Calculated properties

crystal	symmetry	case	functional	average volume per atom [Å3/atom]	expt.
ordered K0.5Rb0.5TlO	No. 8	-2.4% biaxial strain in the (010) plane	DFT-r2SCAN	23.9	-
LaHCl2	No. 194	-	DFT (LDA)	21.2	-
SnPbGe3Si3	Pm	-	DFT-PBEsol	24.8	-
zinc-blende CdSe	-	+1.5% uniaxial strain along [110]	DFT-PBEsol	28.2	unstrained CdSe (P63mc): volume = 28.05 Å³/atom (diffraction)
BeNaAs	No. 194	-	PET-OMat-S+D3(BJ) (machine-learned potential)	17.9	volume = 18.85 Å³/atom (diffraction)
CdGeN2	No. 122	-	DFT (LDA)	12.8	-
delafossite YCuO2	R-3m	+2% uniaxial strain along [11-20]	optB88-vdW	15.6	-
TiCo2Ni	P4/mmm	-	r²SCAN-L	11.6	-
ordered LaZnGe0.5Sn0.5	No. 187	-	MACE-MPA-0 (machine-learned potential)	25.0	-
hcp Fe	-	-	DFT-HSE06	9.6	Fe (Im-3m): volume = 11.70 Å³/atom (8 K, diffraction)
Ga3P2As	No. 156	-0.75% biaxial strain in the (0001) plane	PET-OMAD-S (machine-learned potential)	20.7	-
Al4Ni3Pt	No. 229	-	DFT (LDA)	12.2	-
Ti2Te	No. 194	-	TM	19.5	-
Ti2NiHfSi4	No. 6	-	PET-OMat-S (machine-learned potential)	15.4	-
PtRuO4	No. 65	+2.4% biaxial strain in the (001) plane	DFT-r2SCAN	11.0	-
BiIn4P3	No. 215	-	BLYP	31.9	-
NiYScSiO6	R3	-	DFT-HSE06	10.0	-
GeSi2	No. 141	-	GFN1-xTB (tight binding)	22.8	-
Mo4V3Ta	No. 47	-	DFT-HSE06	14.7	-
In6NP2As3	P3m1	+2% biaxial strain in the (0001) plane	r²SCAN+D3(BJ)-ATM	25.7	-
ordered Ru2Ge0.5Si0.5	No. 123	-	MS-PBEl	15.0	-
BiInS3	P21/m	+0.8% biaxial strain in the (010) plane	DFT-r2SCAN	26.1	-
Sc3MgO	No. 47	-	rMS-RPBEl	19.2	-
CrAu2O2	No. 164	+1% biaxial strain in the (0001) plane	DFT-r2SCAN	13.2	-
ordered Cd0.5Mg0.5Se0.25Te0.75	No. 160	-	DFT-PBEsol	32.2	-
VNbF6	No. 139	-	MACE-MPA-0 (machine-learned potential)	17.0	-
YLiS2	No. 122	-	r²SCAN+rVV10	25.1	-
As3GaN4	No. 156	-	DFT-r2SCAN	14.1	-
Ga4N3P	No. 8	-	DFT-r2SCAN	13.4	-
SrZnO2	R-3m	-	DFT-r2SCAN	18.9	SrZnO2 (Pnma): volume = 13.90 Å³/atom (diffraction)
LaSr	No. 164	-	PET-OMAD-S (machine-learned potential)	41.8	-
ZnCuIrSr	No. 160	-	DFT-HSE06	21.5	-